Calculated properties

TiTaIr6B (P4/nmm) by r²SCAN => V/N 13.9 Å³/atom
Ba$_2$HfReO$_6$ (No. 225) by r²SCAN => V/N 13.9 Å³/atom
U3HfSb5 (P63/mcm) by r²SCAN+rVV10 => V/N 25.9 Å³/atom
lead thiohypodiphosphate (No. 14) by r²SCAN => V/N 23.9 Å³/atom
ZnNiCo$_3$O$_8$ (No. 2) by r²SCAN+U => V/N 10.1 Å³/atom
AuUSe (No. 139) by GGA-PBE => V/N 23.0 Å³/atom
chalcopyrite copper gallium ditelluride by r²SCAN => V/N 27.3 Å³/atom
copper monobromide (No. 84) by PBE+D3 => V/N 22.4 Å³/atom; vs measured: CuBr (F-43m): volume 23.03 Å³/atom (diffraction)
vanadium(III) oxyfluoride (No. 8) by r²SCAN+U => V/N 11.0 Å³/atom
UTa4N5 (R-3m) by r²SCAN => V/N 11.3 Å³/atom
caesium hexafluorozirconate (No. 164) by r²SCAN+rVV10 => V/N 18.9 Å³/atom; vs measured: volume 19.81 Å³/atom (diffraction)
Li2S (Pnma) by GGA-PBE => V/N 14.5 Å³/atom; vs measured: Li2S (Fm-3m): volume 15.62 Å³/atom (diffraction)
g-tricarbon tetranitride (No. 187) by r²SCAN+rVV10 => V/N 8.7 Å³/atom
NiCo$_2$SbO$_6$ (No. 146) by r²SCAN => V/N 10.2 Å³/atom
Mn$_4$Al$_5$Cr$_3$O$_{16}$ (No. 10) by r²SCAN+U => V/N 10.2 Å³/atom
KNiSe (No. 194) by GGA-PBEsol => V/N 22.7 Å³/atom